With MACE-MPA-0 (machine-learned potential), we obtain for Sc₈Sn₃Bi [I4mm] a S-wave velocity of the polycrystalline material of 2.547 km/s and a Debye temperature from elastic wave velocities of 291.0 K.
Calculations on Si substituting for C (6-fold site) in UCrC2 [Pnma] (1 in 16) with r²SCAN yield an a of 5.471 Å, a b-axis lattice constant of 3.156 Å, a c lattice constant of 10.86 Å, an average distance from the impurity site to the 6 nearest atoms of 2.443 Å and a ΔV_atom/V_atom of 2.709 %.
Calculations on ScCuSnS₃ (110) [Cmc2₁] (slab thickness = 7.2 Å) with MACE-MPA-0 (machine-learned potential) yield a surface formation energy of 0.30 J/m2.
With PET-OMAD-S (machine-learned potential), we obtain for α-TiPt a volume per atom of 15.1 Å³/atom. As measured, TiPt (Pm-3m) has a volume of 16.26 Å³/atom (diffraction).
Calculations on Mg₂NiS₃O [Amm2] with BEEF-vdW yield a DOS within ~0.4 eV of EF of 0.316 states/eV per atom and an alloy formation enthalpy from the Cmmm parent compounds Mg₂NiO₄ and Mg₂NiS₄ of 84.12 meV atom⁻¹.
With PET-OMAD-S (machine-learned potential), we obtain for ScAuCuGa [F4̄3m] a volume per atom of 15.8 Å³/atom.
Calculations on the neutral sulfur vacancy (next to 2 Cd and 2 Mg) in MgCd₅S₂Te₄ [Cm] (supercell size: 24 atoms) with HSE yield a calculated widest band gap in the vicinity of the Fermi level of 1.577 eV and a calculated gap between the highest occupied and lowest unoccupied levels of 1.577 eV.
With GGA-PBEsol, we obtain for LiSrSb [P4/nmm] a GH of 25.33 GPa, a Young's modulus (Voigt–Reuss–Hill average) of 61.49 GPa, a c11 of 77.24 GPa, a c12 of 14.28 GPa, a c13 of 23.93 GPa and a c33 of 47.75 GPa.
With MACE-MPA-0 (machine-learned potential), we obtain for a hafnium-for-niobium substitution in TaNb₂MoCo₈ [P4̄m2] (1 in every 4 substituted) a substitution energy of -0.57 eV.
Calculations on Ca₃W₂N₆ (101) [I4/mmm] (slab thickness = 7.6 Å) with HSE yield an ionisation energy of 4.76 eV.
With r²SCAN, we obtain for Mn substituting for Pt (site 2 of 2) in CoPt3Ni4 [P4/mmm] (16.7% Mn) a DOS within ~0.4 eV of EF of 0.936 states/eV per atom, a spin polarisation in the vicinity of the Fermi level of -59.62 %, a total magnetic moment per cell of 15.81 μB and a max. atomic spin moment ms of 3.915 μB.
Calculations on a neutral In-on-Al antisite in In2AlP3 [C2221] (24-atom cell) with HSE12s+SOC yield a calculated widest band gap in the vicinity of the Fermi level of 2.108 eV and a calculated gap between the highest occupied and lowest unoccupied levels of 2.108 eV.
Calculations on CsRb₃Pd₂H₈ [P4̄] with HSE (remark: doubtful: it includes the strain energy of another functional's geometry) yield an alloy formation enthalpy from the P42/mnm parent compounds Cs₂PdH₄ and Rb₂PdH₄ of 2.579 meV atom⁻¹.
Calculations on CuSO₃ [C2/m] with HSE03 yield a calculated gap between the highest occupied and lowest unoccupied levels of 2.320 eV and a max. atomic spin moment ms of 0.721 μB.
With HSE, we obtain for a sulfur-for-bromine substitution (2-fold site) in Ag₂PbBr₄ [C2/m] (1 in every 16 substituted) a calculated widest band gap in the vicinity of the Fermi level of 2.975 eV and a calculated gap between the highest occupied and lowest unoccupied levels of 0.000 eV.
Calculations on Cd₂Hg₂STe₃ (112̄0) [R3m] (slab thickness = 11.2 Å) with HSE yield an electron affinity of 4.32 eV.
With BLYP, we obtain for the (010) surface of PtPdIn [C2/m] (8.2 Å film) (remark: doubtful: it includes the strain energy of another functional's geometry) a surface formation energy of 0.77 J/m2.
With GGA-PBEsol, we obtain for a neutral In vacancy (10-fold site) in Zr2In9 [P-3] (33-atom cell, In-rich) a defect formation energy of 0.36 eV.
With r²SCAN, we obtain for a selenium-for-chlorine substitution (site 1 of 3) in Ru₂Cl₅Br [Amm2] (1 in every 20 substituted) a DOS within ~0.4 eV of EF of 0.669 states/eV per atom.
Calculations on Eu₃B₂O₆ [R3̄c] with HSE yield a calculated widest band gap in the vicinity of the Fermi level of 2.441 eV, a calculated gap between the highest occupied and lowest unoccupied levels of 2.441 eV and a max. atomic spin moment ms of 6.835 μB.
Calculations on RbBiF₆ (112̄0) [R3̄] (slab thickness = 11.7 Å) with HSE yield an ionisation energy of 11.39 eV.
With GGA-PBEsol, we obtain for a neutral Ru vacancy in Sr3Ru4Sn4 [I-42m] (33-atom cell) a DOS within ~0.4 eV of EF of 0.675 states/eV per atom.
With GGA-PBEsol, we obtain for the neutral cobalt vacancy (next to 10 Co and 2 Ge) in Co₈Ge [I4/mmm] (Co-rich case, periodic cell with 27 atoms) a defect formation energy of 1.63 eV.
With r²SCAN, we obtain for NbPd (101) [P4/mmm] (slab thickness = 9.2 Å) (remark: doubtful) a DOS within ~0.2 eV of EF of 0.961 states/eV per atom.
Calculations on the neutral tantalum vacancy (site 3 of 5) in Ta₇NbC₈ [P2/m] (32-atom supercell, elemental reference states) with r²SCAN+SOC yield a defect formation energy of 4.20 eV.
With GGA-PBEsol, we obtain for the (010) surface of SrSnS2 [P21/m] (10.4 Å film) an electron affinity of 3.27 eV.
Calculations on the (100) surface of YCuOSe [P4/nmm] (3.8 Å film) with HISS yield a calculated E_gap of 2.34 eV. As measured, bulk YCuOSe (tetragonal, P4/nmm) has an optical gap of 2.58 eV (powder, direct, diffuse reflection).
Calculations on La₃SO₃ [R3̄] with r²SCAN yield an a of 7.016 Å and a c lattice constant of 20.79 Å.
Calculations on a magnesium-for-germanium substitution (4-fold site) in Al₆Ge₅ [R3̄c] (1 in every 20 substituted) with HSE yield a substitution energy of 2.03 eV.
Calculations on MoCoNiSi₃ [Pm] with SCAN+rVV10 yield a DOS within ~0.4 eV of EF of 0.486 states/eV per atom.
Calculations on Ni₂MoGe₃ [Pmc2₁] with BEEF-vdW (remark: doubtful: it includes the strain energy of another functional's geometry) yield a formation enthalpy of -0.20 eV/atom.
Calculations on a lead-for-antimony substitution in Ti₂Ni₉Sb [P4/mmm] (1 in every 4 substituted) with HSE yield a DOS within ~0.4 eV of EF of 0.267 states/eV per atom.